| Formula | Space group | System | Method | Result | expt. |
|---|---|---|---|---|---|
| GaBP2 | P-4m2, tetragonal | - | DFT (PBEsol) | elastic stiffness constant C33 228.1 GPa; elastic stiffness constant C44 100.3 GPa; Poisson's ratio ν_H in the Hill approximation 0.211; theoretical Vickers hardness (H_v, empirical model) 12.65 GPa; polycrystalline P-wave velocity 7.736 km/s; polycrystalline shear wave velocity 4.681 km/s | - |
| delafossite CuInO2 | R-3m | - | DFT (PBEsol) | elastic stiffness constant C33 341.1 GPa; elastic stiffness constant C44 17.97 GPa; Poisson's ratio ν_H in the Hill approximation 0.374; polycrystalline P-wave velocity 5.369 km/s; polycrystalline shear wave velocity 2.406 km/s; θ_D from the mean sound velocity 338.9 K | - |
| LaRuC (lanthanum ruthenium carbide) | P4/nmm, tetragonal | - | DFT (PBEsol) | elastic stiffness constant C33 51.87 GPa; elastic stiffness constant C44 14.43 GPa; direction-averaged Drude plasma frequency 3.530 eV; unscreened plasma energy in the basal plane 3.493 eV; c-axis Drude plasma frequency 3.602 eV; bulk resistivity × MFP, directional mean 12.57 10⁻¹⁶ Ω m² | - |
| CdZnS2 (cadmium zinc sulfide) | R3m, rhombohedral | - | DFT (PBEsol) | elastic stiffness constant C33 123.2 GPa; elastic stiffness constant C44 20.61 GPa; Poisson's ratio ν_H in the Hill approximation 0.344; polycrystalline P-wave velocity 4.668 km/s; polycrystalline shear wave velocity 2.278 km/s; θ_D from the mean sound velocity 272.3 K | - |
| ZrHfN2 (zirconium hafnium nitride) | P-6m2, hexagonal | - | DFT (PBE) | elastic stiffness constant C33 529.1 GPa; elastic stiffness constant C44 111.4 GPa; Poisson's ratio ν_H in the Hill approximation 0.252; polycrystalline P-wave velocity 6.626 km/s; polycrystalline shear wave velocity 3.817 km/s; θ_D from the mean sound velocity 552.0 K | - |
| aluminum chloride (AlCl3) | R-3c, rhombohedral | - | DFT (PBEsol) | elastic stiffness constant C33 109.3 GPa; elastic stiffness constant C44 42.20 GPa; polycrystalline P-wave velocity 5.622 km/s; polycrystalline shear wave velocity 3.523 km/s; θ_D from the mean sound velocity 425.9 K | - |
| AlB2-type lutetium diboride | - | - | DFT (PBEsol) | elastic stiffness constant C33 369.5 GPa; elastic stiffness constant C44 188.7 GPa; Poisson's ratio ν_H in the Hill approximation 0.128; polycrystalline P-wave velocity 6.612 km/s; polycrystalline shear wave velocity 4.319 km/s; θ_D from the mean sound velocity 635.3 K | - |
| Ta3NbC4 (tantalum niobium carbide) | P4/mmm, tetragonal | - | DFT (PBEsol) | elastic stiffness constant C33 780.9 GPa; elastic stiffness constant C44 174.2 GPa; Poisson's ratio ν_H in the Hill approximation 0.237; polycrystalline P-wave velocity 6.958 km/s; polycrystalline shear wave velocity 4.083 km/s; θ_D from the mean sound velocity 606.7 K | - |
| WC-type hafnium monosulfide | - | - | DFT (PBEsol) | elastic stiffness constant C33 313.1 GPa; elastic stiffness constant C44 158.7 GPa; Poisson's ratio ν_H in the Hill approximation 0.245; polycrystalline P-wave velocity 5.389 km/s; polycrystalline shear wave velocity 3.130 km/s; θ_D from the mean sound velocity 405.5 K | - |
| TiWRuC (titanium tungsten ruthenium carbide) | P6_3mc, hexagonal | - | DFT (PBEsol) | elastic stiffness constant C33 508.5 GPa; elastic stiffness constant C44 53.05 GPa; Poisson's ratio ν_H in the Hill approximation 0.348; polycrystalline P-wave velocity 5.843 km/s; polycrystalline shear wave velocity 2.823 km/s; θ_D from the mean sound velocity 407.6 K | - |
| hexagonal titanium diboride | - | - | DFT (PBEsol) | elastic stiffness constant C33 477.3 GPa; elastic stiffness constant C44 275.9 GPa; Poisson's ratio ν_H in the Hill approximation 0.119; polycrystalline P-wave velocity 11.69 km/s; polycrystalline shear wave velocity 7.691 km/s; θ_D from the mean sound velocity 1234 K | C33 = 440 GPa (single crystal), C44 = 260 GPa (single crystal, dynamic resonance), Poisson's ratio = 0.11 (polycrystal), longitudinal speed of sound = 11.21 km/s (ceramic, hot pressed, 98.5% TiB2, zero void fraction), transverse speed of sound = 7.31 km/s (typical polycrystalline ceramic, density 4.48 g/cm3), Debye temperature = 820 K (calorimetric, low temperature, acoustic modes only convention, low-temperature heat capacity) |
| cooperite (platinum(II) sulfide) | - | (001) biaxial strain, ε = -2% | DFT (PBEsol) | elastic stiffness constant C33 352.3 GPa; elastic stiffness constant C44 31.33 GPa; total energy per atom referenced to zero strain 7.844 meV per atom; average in-plane stress (σ_xx + σ_yy)/2 (tensile > 0) -3.168 GPa; Poisson's ratio ν_H in the Hill approximation 0.404; polycrystalline P-wave velocity 4.391 km/s | - |
| 2H-silicon carbide | P6_3mc, hexagonal | - | DFT (PBEsol) | elastic stiffness constant C33 546.0 GPa; elastic stiffness constant C44 150.1 GPa; Poisson's ratio ν_H in the Hill approximation 0.175; theoretical Vickers hardness (H_v, empirical model) 27.89 GPa; polycrystalline P-wave velocity 12.07 km/s; polycrystalline shear wave velocity 7.572 km/s | SiC (6H, P63mc): Poisson's ratio = 0.17; SiC (alpha, P63mc): Knoop hardness = 2480 kgf/mm² (abrasive grade, about 98% SiC); SiC (phase not stated): longitudinal speed of sound = 11.7 km/s (ceramic, armour-grade tile, density 3.155 g/cm3, ultrasonic), transverse speed of sound = 7.54 km/s (ceramic, armour-grade tile, density 3.152 g/cm3, ultrasonic) |
| NaInSe2 (sodium indium selenide) | R-3m, rhombohedral | (0001) biaxial strain, ε = +3.6% | DFT (PBEsol) | elastic stiffness constant C33 48.06 GPa; elastic stiffness constant C44 21.57 GPa; total energy per atom referenced to zero strain 16.86 meV per atom; average in-plane stress (σ_xx + σ_yy)/2 (tensile > 0) 3.186 GPa; Poisson's ratio ν_H in the Hill approximation 0.241; polycrystalline P-wave velocity 3.510 km/s | - |
| layered RhLiO2 | - | - | DFT (PBEsol) | elastic stiffness constant C33 162.4 GPa; elastic stiffness constant C44 34.56 GPa; Poisson's ratio ν_H in the Hill approximation 0.328; polycrystalline P-wave velocity 5.596 km/s; polycrystalline shear wave velocity 2.830 km/s; θ_D from the mean sound velocity 449.1 K | - |
| AlB2-type vanadium diboride | - | - | DFT (PBEsol) | elastic stiffness constant C33 513.7 GPa; elastic stiffness constant C44 241.7 GPa; frequency of the highest optical mode at Γ in the computed cell 941.3 cm⁻¹; Poisson's ratio ν_H in the Hill approximation 0.167; polycrystalline P-wave velocity 11.06 km/s; polycrystalline shear wave velocity 6.994 km/s | - |
| hexagonal WC | P-6m2 | - | DFT (PBEsol) | elastic stiffness constant C33 983.9 GPa; elastic stiffness constant C44 320.0 GPa; Poisson's ratio ν_H in the Hill approximation 0.209; polycrystalline P-wave velocity 7.141 km/s; polycrystalline shear wave velocity 4.329 km/s; θ_D from the mean sound velocity 654.2 K | C33 = 972 GPa (single crystal, ultrasonic pulse-echo), C44 = 328 GPa (single crystal), Poisson's ratio = 0.22 (hexagonal), longitudinal speed of sound = 7.18 km/s (ceramic, 98.5% dense, sound velocity measurement), transverse speed of sound = 3980 m/s, Debye temperature = 493 K (calorimetric) |
| intermetallic CaPd5 | P6/mmm, hexagonal | - | DFT (PBEsol) | elastic stiffness constant C33 268.3 GPa; elastic stiffness constant C44 58.87 GPa; Poisson's ratio ν_H in the Hill approximation 0.308; polycrystalline P-wave velocity 4.907 km/s; polycrystalline shear wave velocity 2.586 km/s; θ_D from the mean sound velocity 331.7 K | - |
| SrPd2As2 (strontium palladium arsenide) | I4/mmm, tetragonal | - | DFT (PBEsol) | elastic stiffness constant C33 141.4 GPa; elastic stiffness constant C44 43.88 GPa; Poisson's ratio ν_H in the Hill approximation 0.321; polycrystalline P-wave velocity 4.299 km/s; polycrystalline shear wave velocity 2.208 km/s; θ_D from the mean sound velocity 273.9 K | Debye temperature = 298 K (ThCr2Si2-type, collapsed tetragonal, single crystal, calorimetric, low-temperature heat capacity) |
| InGaN2 | R3m | -0.5% uniaxial strain along [0001] | DFT (PBEsol) | elastic stiffness constant C33 319.2 GPa; elastic stiffness constant C44 59.34 GPa; total energy per atom referenced to zero strain 0.354 meV per atom; applied uniaxial stress (σ > 0 for tension) -1.385 GPa; Poisson's ratio ν_H in the Hill approximation 0.307; polycrystalline P-wave velocity 6.147 km/s | - |
| Ti2ZrC3 (titanium zirconium carbide) | I4/mmm, tetragonal | - | DFT (PBEsol) | elastic stiffness constant C33 527.7 GPa; elastic stiffness constant C44 159.5 GPa; Poisson's ratio ν_H in the Hill approximation 0.213; polycrystalline P-wave velocity 9.241 km/s; polycrystalline shear wave velocity 5.583 km/s; θ_D from the mean sound velocity 827.4 K | - |
| lutetium oxyfluoride (LuOF) | R-3m, rhombohedral | - | DFT (PBEsol) | elastic stiffness constant C33 218.4 GPa; elastic stiffness constant C44 86.63 GPa; Poisson's ratio ν_H in the Hill approximation 0.306; polycrystalline P-wave velocity 5.129 km/s; polycrystalline shear wave velocity 2.712 km/s; θ_D from the mean sound velocity 390.7 K | - |
| YNi2Si2 | I4/mmm | - | DFT (PBEsol) | elastic stiffness constant C33 241.9 GPa; elastic stiffness constant C44 89.72 GPa; Poisson's ratio ν_H in the Hill approximation 0.279; polycrystalline P-wave velocity 6.478 km/s; polycrystalline shear wave velocity 3.586 km/s; θ_D from the mean sound velocity 487.1 K | - |
| MgHgSe2 | P3m1 | - | DFT (PBEsol) | elastic stiffness constant C33 74.02 GPa; elastic stiffness constant C44 11.53 GPa; Poisson's ratio ν_H in the Hill approximation 0.371; polycrystalline P-wave velocity 3.415 km/s; polycrystalline shear wave velocity 1.545 km/s; θ_D from the mean sound velocity 171.6 K | - |